Calculated properties

Formula  Space group  System  Method  Remark  Result  measured
ZrGe2N4  R3m, no. 160  uniaxial [0001] strain of +1.5%  WC  -  theoretical E_gap 0.74 eV  -
LiCo6Ge3Si3  P-6m2  at 3 GPa  DFT (PBE)  doubtful: the average over energy may be far from the value at the Fermi level itself, and can even change the other way  near-Fermi-level density of states (DOS, window half-width ≈ 0.4 eV) 0.576 states/eV per atom  -
Ta3NbC4  Pmm2  -  PET-OMat-S (machine-learned potential)  -  bulk modulus B_0 272 GPa  -
Ag2S  Cmcm  -  PET-MAD-S 1.6 (machine-learned potential)  -  atomic volume 20.3 Å³/atom  Ag2S (P21/c): volume = 18.93 Å³/atom (diffraction)